First-principles data

DFT (r2SCAN) run on Ca₂CdN (space group Cmcm) finished: shear modulus = 23 GPa, Young's modulus = 59 GPa
DFT (r2SCAN) run on ordered ScSe₀.₅S₀.₅ (space group R3m) finished: shear modulus = 62 GPa, Young's modulus = 153 GPa
r2SCAN+rVV10 run on Hg₃In₂Te₆ (space group C2) finished: shear modulus = 14 GPa, Young's modulus = 36 GPa
DFT (r2SCAN) run on Fe₅Ga₂Si (space group I4/mmm) finished: shear modulus = 72 GPa, Young's modulus = 188 GPa
DFT (r2SCAN) run on Zr4Ti3 (space group P-6) finished: shear modulus = 49 GPa, Young's modulus = 124 GPa
r2SCAN+rVV10 run on AuGaSe₂ (space group Cc) finished: shear modulus = 18 GPa, Young's modulus = 45 GPa
DFT (r2SCAN) run on Zr2TcAl3 (space group P63/mmc) finished: shear modulus = 90 GPa, Young's modulus = 224 GPa
DFT (r2SCAN) run on ZnIrF₆ (space group R3̄) finished: shear modulus = 24 GPa, Young's modulus = 60 GPa
r2SCAN+U run on iron orthosilicate olivine finished: shear modulus = 46 GPa, Young's modulus = 124 GPa [expt.: shear modulus 50.7 GPa (fayalite (olivine), single crystal, 298 K, isotropic average), Young's modulus 141 GPa (296 K, from the bulk modulus and Poisson's ratio measured by Chung)]
DFT (r2SCAN) run on Ta₂WOs (space group Fm3̄m) finished: shear modulus = 145 GPa, Young's modulus = 373 GPa
r2SCAN+rVV10 run on NaSrAs₃O₉ (space group P1̄) finished: shear modulus = 24 GPa, Young's modulus = 62 GPa
DFT (r2SCAN) run on monoclinic FeAsO4 (space group P21/c) finished: shear modulus = 40 GPa, Young's modulus = 104 GPa
DFT (r2SCAN) run on K₂CaP₂O₆ (space group C2/m) finished: shear modulus = 40 GPa, Young's modulus = 99 GPa
r2SCAN+U run on MnV₂TeO₇ (space group P1̄) finished: shear modulus = 35 GPa, Young's modulus = 90 GPa
DFT (r2SCAN) run on SrMgF4 (space group Cmc21) finished: shear modulus = 36 GPa, Young's modulus = 92 GPa
DFT (r2SCAN) run on Hf₂P (space group I4/mcm) finished: shear modulus = 106 GPa, Young's modulus = 259 GPa